Computed values

* ZrTaCoNi₃ in R3m: r2SCAN volume 13.1 Å³ per atom
* C₂₈H₁₆N₂ in C2/c, under 1.5 GPa: RS-DDH theoretical smallest direct gap 2.806 eV
* ScI₃ (scandium iodide) in P6₃/m: r2SCAN (remark: without LO-TO splitting) highest zone-center phonon frequency 238 cm⁻¹
* Ti6C3S2 in C2/m: HSEsol theoretical band gap 0.00 eV
* YRuPO in P4/nmm, +1% equibiaxial strain in (001), other strain components zero: HSE06 density of states within about 0.2 eV of the Fermi level 0.234 states/eV per atom
* H-type lanthanum disilicate, uniaxially strained by +1.5% along [010]: AM05 theoretical band gap 4.68 eV
* AlSiO₃ in P-31m, +1.5% equibiaxial strain in (0001): r2SCAN hole mass (harmonic mean over directions) 0.860 m_e, energy relative to the unstrained cell 6.198 meV/atom, mean in-plane stress, positive in tension 6.336 GPa
* BeSiAs₂ in Amm2: revTPSS volume 19.0 Å³ per atom
* In₅AlP₅Sb in P3m1, uniaxially strained by +2% along [1-100]: PBEsol energy relative to the unstrained cell 2.283 meV/atom, uniaxial stress, positive in tension 1.550 GPa
* AgH₄WNTe₄ in I-4: TPSSh theoretical smallest direct gap 1.366 eV
* CaTiPb₂O₆ in F-43m, in the CaZrPb₂O₆ lattice: BEEF-vdW theoretical smallest direct gap 1.407 eV
* Ca₃MgC₆ in Pm: optB88-vdW (remark: doubtful: it includes the strain energy of another functional's geometry) formation energy -0.24 eV per atom
* LiFeC₂O₆ in R-3: PET-OMat-S (machine-learned potential) (remark: not the ground state) lowest optical phonon at the zone centre (negative if imaginary) 189.7 cm⁻¹
* H₈NC₃Cl in P2₁/c, uniaxially strained by -1.2% along [010]: r2SCAN+D3(BJ)-ATM lowest optical phonon at the zone centre (negative if imaginary) 31.61 cm⁻¹, mean electronic relative permittivity 2.498, long-wavelength refractive index (mean over directions) 1.580
* Ca2ZnS3 in P-3m1: HSE06 theoretical smallest direct gap 3.993 eV, hole mass (harmonic mean over directions) 0.533 m_e
* orthorhombic tridymite (silica) in C222₁: HSE06 lattice constant a 5.041 Å, lattice constant b 8.886 Å, lattice constant c 8.346 Å, density 2.135 g/cm³, mean distance to the nearest neighbour 1.605 Å, shortest distance from O to its first shell of neighbours 1.601 Å [measured: a = 5.034, b = 8.755, c = 8.212 Å (diffraction, on the paper's own axes), density = 2.26 g/cm³ (α-tridymite, natural mineral)]
* Ga3Al2N4P in R3m: MS-B86bl density of states within about 0.2 eV of the Fermi level 0.061 states/eV per atom
* Pb₅Se₅Te in C2/m: MS-PBEl (remark: doubtful: it includes the strain energy of another functional's geometry) formation energy -0.30 eV per atom
* AlGa₃Sn₄Se₄ in Pm, in the AlGa₃Sn₄Te₄ lattice: HSE06 theoretical band gap 0.00 eV
* Li₂HgGeS₂Se₂ in Fmm2: LDA (remark: doubtful) hole mass (harmonic mean over directions) 0.444 m_e
* In₅NSb₄ in Cmmm: MS-PBEl theoretical band gap 0.00 eV
* HfNbCSn in P-3m1: PBEsol formation energy -0.70 eV per atom
* Ba₃ZrTi₂O₉ in Amm2: rigid-ion Morse (force field) volume 13.5 Å³ per atom
* alpha-strontium metasilicate in C2/c: B3PW91 theoretical band gap 6.77 eV